Computed values

With PBEsol, we obtain for neutral S on the Co site in shandite-type Co3Sn2S2 (supercell of 28 atoms) an electronic density of states near the Fermi level (within about 0.4 eV) of 0.551 states/eV per atom, an electron spin polarization in an energy window around E_F of 10.33 %, a total magnetic moment per cell of 3.368 μ_B and a maximum spin magnetic moment on a single atom of 0.422 μ_B.
Calculations on Sc3InN4 (space group Pm-3m) with PBEsol yield a Voigt–Reuss–Hill shear modulus of 140.1 GPa, a Hill Young's modulus E_H of 341.9 GPa, a ScN–InN mixing energy (Fm-3m endmembers as reference) of 57.84 meV per atom, a Voigt-Reuss-Hill Poisson ratio ν_VRH of 0.220, a longitudinal wave velocity of the polycrystalline aggregate of 8.424 km s⁻¹ and a v_t (polycrystal) of 5.046 km s⁻¹.
Measurements on the (111) surface of Nb (Im-3m) find a work function of 4.37 eV (single crystal, (111) face, recommended from several methods). With PBEsol, we obtain for the (111) surface of Nb (space group Im-3m) (8.5 Å film) a WF of 3.84 eV.
Calculations on a sheet of HfZr2TaS8 (space group P2) (2 layers) with PBE+D3(BJ) yield a mean NN distance of 2.498 Å, a vertical distance between the top and bottom atoms of 8.784 Å and an average layer-to-layer distance of 5.763 Å.
Calculations on Si-site Sb (site 2 of 6) in ordered Sn0.2Ge0.2Si0.6 (space group R3m) (site fraction 1/18) with rev-vdW-DF2 yield an electronic density of states near the Fermi level (within about 0.4 eV) of 0.135 states/eV per atom.
Calculations on W4TeS3Se4 (space group Pm) with r²SCAN+rVV10 yield a hole effective mass (harmonic mean over directions) of 0.875 m_e and a WSSe–WTeSe mixing energy (Pm endmembers as reference) of 2.033 meV per atom.
With PBEsol, we obtain for Zn5S3SeTe (space group Imm2) (remark: without LO-TO splitting) a highest-frequency Γ mode without LO–TO splitting of 311 1/cm.
Calculations on Se substituting for Sb in InAl2As2Sb (space group P3m1) (25% Se) with r²SCAN+rVV10 yield a calculated widest DOS gap near the Fermi level E_F of 0.536 eV and a calculated HOMO-LUMO gap of 0.000 eV.
With LDA, we obtain for Fe-site Ga in BaFe2Al9 (space group P6/mmm) (site fraction 1/4) an electronic density of states near the Fermi level (within about 0.4 eV) of 0.308 states/eV per atom.
Calculations on Au2Pb (space group C2/m) (biaxially strained by +2.4% in the (110) plane) with PBEsol yield a lattice parameter a of 9.808 Å, a unit-cell parameter b of 5.759 Å and a cell parameter along the c axis of 5.474 Å.
With r2SCAN, we obtain for a neutral O vacancy defect (site 1 of 4) in YNbO4 (yttrium niobate) (space group P2_1) (24-atom simulation cell, with respect to the elemental phases) a defect formation energy of 5.82 eV.
Calculations on a (010)-oriented ordered Cd0.75Hg0.25Te surface (space group Cm) (11.5 Å thick film) with PBEsol yield a surface energy per unit area of 0.21 J m-2.
Calculations on neutral Na on the Au site in Au2Na (space group Fd-3m) (supercell of 24 atoms) with PBEsol yield an electronic density of states near the Fermi level (within about 0.4 eV) of 0.256 states/eV per atom.
Calculations on Se-site Bi (site 3 of 5) in ordered PtSe1.25Te0.75 (space group P3m1) (Bi doping level: 20%) with LDA yield an electronic density of states near the Fermi level (within about 0.4 eV) of 0.355 states/eV per atom.
With PET-MAD-S 1.6 (machine-learned potential), we obtain for MgZnSi2N4 (space group Pc) a formation energy from the elements of -1.20 eV/atom.
In experiments on bulk GaP (zinc blende, F-43m), the band gap is 2.26 eV (indirect). With PBE0@PBE, we obtain for the (110) surface of zinc-blende GaP (space group F-43m) (7.8 Å film) a calculated bandgap energy of 2.62 eV.
With LAK, we obtain for ZrNbCN (space group R3m) an electronic density of states near the Fermi level (within about 0.4 eV) of 0.305 states/eV per atom.
Measurements on Ag (P63/mmc) find a volume of 18.04 Å³/atom (diffraction). With LDA, we obtain for 4H-silver a cell volume per atom of 16.3 Å3/atom.
With PBE, we obtain for ScIn2Y3Al6N12 (space group P31m) a formation energy from the elements of -0.98 eV/atom.
With GFN1-xTB (tight binding), we obtain for TaTi3Se8 (space group P-3m1) (remark: doubtful: it relaxed to a cell whose proportions differ from the given one's by over 8%) an electronic density of states near the Fermi level (within about 0.4 eV) of 0.874 states/eV per atom.
With WC, we obtain for a (110)-oriented Ta2VC3 surface (space group I4/mmm) (8.7 Å thick film) (remark: doubtful: it includes the strain energy of another functional's geometry) a surface energy per unit area of 1.67 J m-2.
Calculations on ordered Ge0.625Si0.375 (space group P3m1) with PBE yield a lattice parameter a of 3.979 Å and a cell parameter along the c axis of 13.04 Å.
Calculations on SnSiGe2O8 (space group C2) with r²SCAN+D3(BJ) (remark: doubtful: it includes the strain energy of another functional's geometry) yield a formation energy from the elements of -2.00 eV/atom.
Calculations on VSnS4 (space group P2/m) with LDA yield a net spin moment of 0.08 Bohr magnetons per atom.